ilmenite NaSbO₃ (space group #148)
functional: HSE06
calculated smallest direct gap: 4.661 eV
experiment: band gap 3.6 eV (ilmenite)

PbSi₃C₄ (space group #156)
functional: r2SCAN0
calculated smallest direct gap: 2.731 eV

SnSiC₂ (space group #156), using the PbSiC₂ cell parameters
functional: HSE06@PBE
calculated smallest direct gap: 2.432 eV

TiO2 (space group Fm-3m), on the lattice of HfO2
functional: PBE+SOC
calculated smallest direct gap: 1.472 eV
experiment: unstrained TiO2 (anatase, I41/amd): smallest direct gap 3.5 eV

vacancy-ordered double perovskite Cs2SnCl6 (space group Fm-3m), +0.8% uniaxial strain along [001]
functional: LDA
calculated smallest direct gap: 2.203 eV
experiment: unstrained Cs2SnCl6 (Fm-3m): optical gap 4.89 eV (powder, diffuse reflectance)

Pd3P2S8 (space group P-3m1), -1% biaxial strain in the (0001) plane
functional: r2SCAN
calculated smallest direct gap: 1.789 eV

Pb₂AlNbO₆ (space group #123), +2% strain applied along the [110] axis
functional: HSE06@PBE
calculated smallest direct gap: 2.413 eV

Li₂TaNbSe₆ (space group #146)
functional: PBE
calculated smallest direct gap: 0.669 eV

MgZnSSe (space group #156), +3% (0001) biaxial strain, out-of-plane dimension fixed
functional: HSE06@PBE
calculated smallest direct gap: 2.424 eV

SnGeSeTe (space group #160)
functional: HSE06@PBE
calculated smallest direct gap: 0.735 eV

W₂MoO₆ (space group #156)
functional: r2SCAN+rVV10
calculated smallest direct gap: 1.372 eV

Mg₃ZnO₄ (space group #166)
functional: PBE0
calculated smallest direct gap: 6.215 eV